titanium rhodium zinc germanide TiRh4Zn2Ge in P4/mmm, no. 123 by DFT-HSE06 -> calculated E_g 0.00 eV
orthorhombic osmium diboride in Pmmn, no. 59, (001)-plane biaxial strain: +2%, cell clamped out of plane by TPSS -> calculated E_g 0.00 eV [observed: unstrained OsB2 (Pmmn): band gap 0 eV (a metal, no gap)]
scandium gallium nitride ScGaN2 in P2/m, no. 10, biaxially strained by -2.4% in the (100) plane by LAK -> calculated E_g 2.02 eV
KBaTa2O6 in Fm-3m by WC -> calculated E_g 0.00 eV
zirconium titanium sulfide ZrTi3S8 in R-3m, no. 166 by OFR2 -> calculated E_g 0.22 eV
Zr2MgIn intermetallic in Cmmm, no. 65 by HSEsol+SOC -> calculated E_g 0.00 eV
KBeP in P-6m2 by QSGW -> calculated E_g 2.49 eV
AgAlSSe in Pm by DFT (LDA) -> calculated E_g 0.19 eV
ScRhFeCd intermetallic in I-4m2, no. 119 by HSE12s (remark: doubtful: it relaxed to a cell whose proportions differ from the given one's by over 8%) -> calculated E_g 0.00 eV
MgB2GeO6 in R-3, +1.5% biaxial strain in the (11-20) plane by DFT-HSE06 -> calculated E_g 6.47 eV
Zr3V2Zn intermetallic in P4/mmm, no. 123, fixed Zr3Ti2Zn cell by DFT (LDA) -> calculated E_g 0.00 eV
Rb2SCl6 in Fm-3m, no. 225, +0.5% uniaxial deformation along [111] by DFT-HSE06 -> calculated E_g 2.86 eV
Sc6Ga2C in Fm-3m, on the lattice of Sc6Ga2O by DFT (LDA) -> calculated E_g 0.00 eV
TaNiP in P-6m2 by HISS -> calculated E_g 0.00 eV
beryllium zinc selenide Be2ZnSe3 in Cc, no. 9 by OFR2 -> calculated E_g 2.82 eV
CrB (chromium monoboride) in Cmcm, no. 63, under +2.25% shear between [001] and [010] by SCAN -> calculated E_g 0.00 eV [observed: unstrained CrB (orthorhombic, Bf type, Cmcm): band gap 0 eV (metallic, no gap)]
BaNbP2O8 in C2/m, no. 12, uniaxial strain ∥ [100]: +2.25%, transverse dimensions constant by DFT-HSE06 (remark: doubtful: a missing or small moment may come from starting with too little spin, or none) -> calculated E_g 0.00 eV
potassium gallium germanide KGaGe in P63/mmc, no. 194 by rSCAN -> calculated E_g 0.46 eV
alpha-zinc diphosphide in P43212, no. 96, under +4.5% shear between [001] and [100] by DD-r²SCANH -> calculated E_g 2.20 eV [observed: unstrained ZnP2 (P41212): band gap 2.14 eV (300 K, indirect absorption edge)]
titanium tungsten silicide TiWSi4 in F222, no. 22 by HSE12s -> calculated E_g 0.00 eV
Nb5In3 intermetallic in Cmmm, no. 65 by HISS -> calculated E_g 0.00 eV
sodium calcium magnesium arsenide Na2CaMgAs2 in P-4m2, no. 115 by DFT-HSE06 -> calculated E_g 1.65 eV
CsRbK2BeAs2 in R3m, no. 160 by HISS -> calculated E_g 1.53 eV
lutetium copper silicide LuCuSi in P63mc, no. 186, biaxially strained by +2% in the (0001) plane by r²SCAN+SOC -> calculated E_g 0.00 eV
YNaOS in R-3m, no. 166 by DFT (LDA) -> calculated E_g 2.80 eV
rubidium scandium oxide RbScO2 in P4/nmm, no. 129, at a pressure of 3 GPa by MS-B86bl -> calculated E_g 3.95 eV
Ni2GeO4 in Fd-3m, at 16 GPa by r²SCAN+rVV10 -> calculated E_g 2.23 eV
MgZn4SeTe4 in Imm2, -2.4% uniaxial strain along [001] by M06-SX -> calculated E_g 2.38 eV
Pt3S2Se4 in P-3m1, no. 164 by r²SCAN+D3(BJ) (remark: doubtful: the gap is so narrow that the bands may be crossed or inverted) -> calculated E_g 0.11 eV
YScZn6 intermetallic in P4/mmm, no. 123 by optB88-vdW -> calculated E_g 0.00 eV
Cs2GeF2Cl4 in I4/mmm, no. 139, at a pressure of 3 GPa by DFT-HSE06 -> calculated E_g 4.17 eV
BaNa2Y in P4/mmm by DFT-HSE06 (remark: doubtful: it relaxed to a cell whose proportions differ from the given one's by over 8%) -> calculated E_g 0.00 eV